Calculated properties

formula	symmetry	system	theory	remark	result	experiment
K<sub>23</sub>Tl(CN<sub>2</sub>)<sub>12</sub>	Cm, no. 8	-	r²SCAN	-	bulk modulus B 34 GPa	-
S-MgCuAl<sub>2</sub>	-	(170) slab	r²SCAN	-	E<sub>vac</sub> − E<sub>F</sub> 3.82 eV	-
Fe2TaAl	I4/mmm	-	r²SCAN	-	magnetic moment 0.00 μB per atom	-
MoC (molybdenum monocarbide)	Immm, no. 71	(001) slab	r²SCAN	-	E<sub>vac</sub> − E<sub>F</sub> 5.35 eV	MoC (phase not stated): work function 3.8 eV
tetragonal CsN3	I4/mcm	-	HSE06	-	calculated direct gap E<sub>g</sub>^dir 5.44 eV	-
Rh<sub>2</sub>Ge<sub>3</sub>Te<sub>3</sub>	P-1, no. 2	(010) slab	r²SCAN+rVV10	perhaps lowered by a distortion	surface formation energy 0.66 J/m2	-
Y<sub>2</sub>RhPt<sub>5</sub>	P-3m1, no. 164	-	r²SCAN	-	formation energy per atom -0.96 eV per atom	-
Pd<sub>3</sub>Au<sub>3</sub>Zn<sub>2</sub>Al<sub>4</sub>	P-3m1, no. 164	(11-20) slab, slab: large	BEEF-vdW, on RPBE's structures	-	H adsorption energy (BEEF-vdW) 0.28 eV; ΔE_CO* (BEEF-vdW) -0.49 eV; hydrogen adsorption energy minus CO adsorption energy calculated with the BEEF-vdW functional 0.77 eV	-
TlCuZn<sub>7</sub>Be<sub>7</sub>S<sub>16</sub>	Cm, no. 8	-	r²SCAN	-	volume 17.6 Å³ per atom	-
LiBiO2(OH)2	P21/c	-	r²SCAN+D4	-	theoretical density 6.01 g/cm³; energy relative to competing phases 10 meV per atom	-
ZrAuZn	P6<sub>3</sub>/mmc, no. 194	-	r²SCAN	-	volume 17.5 Å³ per atom	-
In<sub>2</sub>Ga<sub>3</sub>AlAs<sub>6</sub>	Pmn2<sub>1</sub>, no. 31	-	HSE06	-	calculated E<sub>gap</sub> 1.21 eV	-
Nb15TcC16	Im-3m	-	r²SCAN	-	G-modulus 208 GPa; Young's modulus E 512 GPa	-
Ag2S	Fd-3m	-	r²SCAN	-	volume 20.2 Å³ per atom	Ag2S (P21/c): volume 17.97 Å³/atom (diffraction)
perovskite caesium calcium fluoride	-	-	HSE06	-	calculated direct gap E<sub>g</sub>^dir 9.24 eV	-
Be<sub>2</sub>B<sub>5</sub>C<sub>5</sub>	P2<sub>1</sub>/m, no. 11	-	r²SCAN	-	formation energy per atom -0.02 eV per atom	-
Zn<sub>24</sub>Cr<sub>7</sub>UN<sub>32</sub>	Cm, no. 8	(100) slab, spin-paired calculation	r²SCAN	-	surface formation energy 1.29 J/m2	-
MgMn<sub>4</sub>Sc<sub>3</sub>Ti<sub>4</sub>O<sub>16</sub>	P2/m, no. 10	-	r²SCAN	-	calculated E<sub>gap</sub> 0.00 eV	-
RuSi (ruthenium monosilicide)	Pnma, no. 62	-	r²SCAN	-	formation energy per atom -0.58 eV per atom	RuSi (phase not stated): formation enthalpy -84.5 kJ/mol (298 K)
half-Heusler LiMgAs	-	-	r²SCAN	-	volume 19.5 Å³ per atom	-
Pd<sub>2</sub>PtCu<sub>4</sub>	R-3m, no. 166	-	r²SCAN	−0.67 eV on another face	adsorption energy E<sub>ads</sub> of F at the r2SCAN level -0.20 eV	-
Mn2RuCu	P4/mmm	-	r²SCAN	-	theoretical density 8.64 g/cm³; energy relative to competing phases -24 meV per atom; atomisation energy per atom 4.29 eV per atom; density of states at the Fermi level 0.37 per eV per atom	-
Ca23InPaW7O48	P1	-	r²SCANh	-	magnetic moment 0.00 μB per atom	-
KPtCu	Imma, no. 74	-	r²SCAN+rVV10	-	formation energy per atom -0.04 eV per atom	-
TiIr	Cmcm, no. 63	-	r²SCAN	-	G-modulus 90 GPa; Young's modulus E 238 GPa	-
Gd<sub>4</sub>CuCr<sub>6</sub>O<sub>24</sub>	P1, no. 1	-	r²SCAN	-	theoretical density 5.27 g/cm³; atomisation energy per atom 5.48 eV per atom	-
Mg<sub>4</sub>Al<sub>6</sub>OS<sub>12</sub>	I-43m, no. 217	-	r²SCAN	-	formation energy per atom -1.37 eV per atom	-
CsMgAlS<sub>3</sub>	C222<sub>1</sub>, no. 20	spin-paired calculation	r²SCAN+rVV10	-	volume 27.8 Å³ per atom	-
CdAl<sub>12</sub>Sn<sub>5</sub>O<sub>24</sub>	P1, no. 1	(100) slab	r²SCAN	may be polar	surface formation energy 1.01 J/m2	-
Si3N4	R3	-	r²SCAN	-	formation energy per atom -1.12 eV per atom	Si3N4 (phase not stated): formation enthalpy -787.8 kJ/mol (298.15 K)
RbNiO<sub>2</sub>	C2/m, no. 12	-	a learned potential, on slabs that it relaxed and DFT didn't	-	area-weighted surface energy of the Wulff shape (MLIP-relaxed slabs, no DFT relaxation) 0.37 J/m2; fractional contribution of the dominant facet family to the Wulff surface area, using MLFF-relaxed rather than DFT-relaxed slabs 62 %; Wulff shape flatness (MLIP-relaxed slabs, no DFT relaxation) 1.68; elongation of the equilibrium crystal shape from slabs relaxed with a machine-learned potential rather than DFT 2.52; Wulff particle sphericity Ψ (surface slabs relaxed by a machine-learning force field, not DFT) 0.76	-
Ba<sub>15</sub>V<sub>32</sub>Sb<sub>2</sub>O<sub>83</sub>(SeO<sub>3</sub>)<sub>15</sub>	Pm, no. 6	-	HSE06	-	calculated E<sub>gap</sub> 1.71 eV	-